DFT results

DFT (PBE) predicts that a sheet of AlGaCdS₄ (on the lattice of AlGaMgS4) has a density of states within about 0.2 eV of the Fermi level of 0.254 states/eV per atom.
DFT (PBE) predicts that La2MnPdSi2 in P21/c has a lattice constant a of 10.98 Å, a lattice constant b of 5.929 Å, a lattice constant c of 7.927 Å and a β of the conventional cell of 91.30 °.
PET-OMAD-S (machine-learned potential) gives Cd₅HgS₂Se₄ in P3m1 (+1.6% biaxial strain in the (0001) plane) a volume of 27.6 Å³ per atom.
DFT (r2SCAN) predicts that AlTaO₄ in C2/m (-1.5% uniaxial strain along [010]) has a lattice constant a of 12.21 Å, a lattice constant b of 3.725 Å, a lattice constant c of 6.483 Å, a density of 6.436 g/cm³, a mean distance to the nearest neighbour of 1.858 Å and a shortest distance from Ta to its first shell of neighbours of 1.811 Å. In experiments on AlTaO4 (C2/m), a = 12.135, b = 3.776, c = 6.449 Å (database entry for the structure in Z. Anorg. Allg. Chem. 596, on the paper's own axes). In experiments on unstrained AlTaO4 (alumotantite, Pbcn), the density is 7.47 g/cm³.
DFT (LDA) predicts that IrCoNiAl₃ in P3m1 has a net magnetic moment of 0.00 μB per atom.
SevenNet-0 (machine-learned potential) predicts that B2 ScPt in Pm-3m has a volume of 18.1 Å³ per atom. When it is measured, the volume is 17.45 Å³/atom (diffraction).
PET-OMat-S (machine-learned potential) gives CoIr₂Si₆ in P3̄m1 a formation energy of -0.46 eV per atom.
DFT (PBEsol) predicts that RuCo₂PtSi₈ in P2/m has a density of 6.374 g/cm³, a mean distance to the nearest neighbour of 2.307 Å, a lattice constant a of 6.612 Å, a lattice constant b of 3.809 Å, a lattice constant c of 6.965 Å and a β of the conventional cell of 108.4 °.
DFT (PBE) predicts that Fe3Pt2Ni3 in Pmmm has a net magnetic moment of 1.43 μB per atom.
MACE-MPA-0 (machine-learned potential) gives NdGaGe in P6̄m2 (remark: not the ground state) a formation energy of -0.71 eV per atom.
DFT (PBE) predicts that TiRu₂Al in P4/mmm (+3% uniaxial strain along [001], other dimensions held) has a density of states within about 0.2 eV of the Fermi level of 0.648 states/eV per atom, a mean Fermi velocity of 3.728 10⁵ m/s, an energy relative to the unstrained cell of 13.44 meV/atom and a uniaxial stress, positive in tension of 9.711 GPa.
DFT (PBE) gives SrSn2 in P4332 a formation energy of -0.38 eV per atom.
DFT (PBEsol) gives CdPd₆Au in P4/mmm a formation energy of -0.15 eV per atom.
DFT (PBEsol) predicts that PbSnS₂ in Imma has a density of 6.562 g/cm³, a mean distance to the nearest neighbour of 2.893 Å, a lattice constant a of 8.231 Å, a lattice constant b of 11.64 Å and a lattice constant c of 8.237 Å. Measurements on PbSnS2 (teallite, Pnma) find a density of 6.36 g/cm³ (measured specific gravity).
DFT (PBEsol) predicts that FeCl₂ in C2/m (-1.5% biaxial strain in the (001) plane) (remark: not the ground state) has a net magnetic moment of 0.00 μB per atom. As measured, unstrained FeCl2 (R-3m) has a saturation moment per atom of 1.467 μB (single crystal, in a saturating field, 4.2 K, saturation magnetisation above the metamagnetic transition).
PET-MAD-S 1.6 (machine-learned potential) gives Hf₂ZrCAs in R3m a lowest optical phonon at the zone centre (negative if imaginary) of 68.33 cm⁻¹.
DFT (PBEsol) gives Fe in Fm3̄m (remark: doubtful) a largest spin moment on one atom of 0.389 μB. In experiments on Fe (γ (fcc), Fm-3m), the ordered moment is 0.7 μB (for Fe, approximate, metastable γ-Fe at low temperature).
PBE+D3(BJ) predicts that AuAlSSe in Pmm2 has a volume of 20.7 Å³ per atom.
MACE-MPA-0 (machine-learned potential) predicts that a sheet of ReSSe (remark: without LO-TO splitting) has a highest zone-center phonon frequency of 375 cm⁻¹.
DFT (r2SCAN) gives ZrTi₆N₇ in C2/m a formation energy of -1.95 eV per atom.
PET-OMat-S (machine-learned potential) predicts that CdMgSSe in Cm has a lowest optical phonon at the zone centre (negative if imaginary) of 41.72 cm⁻¹.
DFT (r2SCAN) gives Au₂ZnHfS₄ in I4̄2m (remark: doubtful) a hole mass (harmonic mean over directions) of 3.961 m_e.
DFT (PBE) predicts that AgCuAu₂Sn₂ in Immm (-2% biaxial strain in the (010) plane) has a calculated band gap of 0.00 eV.
r²SCAN+D3(BJ) gives MgCd₂ZnS₄ in P3m1 a calculated band gap of 2.14 eV.